First-principles data

c-BP, under biaxial strain of +2.25% in the (001) plane, other dimensions fixed
functional: HSE
calculated E_g^dir: 4.037 eV
experimental value: BP (F-43m): smallest direct gap 4.25 eV (film, photo- and electroreflectance)

Nd2Fe3CoSi4 (P-4m2)
functional: GGA-PBE
lattice parameter along the a axis: 3.997 Å
lattice parameter c: 9.806 Å

Al8Te3Se3S2 (P3m1, #156)
functional: r2SCAN+D4
remark: doubtful: it includes the strain energy of another functional's geometry
E_f: -0.68 eV atom⁻¹

GeBiSbTe4 (R3m, #160), under biaxial strain of +2% in the (0001) plane
functional: rev-vdW-DF2
strain energy: 5.095 meV/atom
direction-averaged in-plane stress σ_ip (positive for tension): 1.271 GPa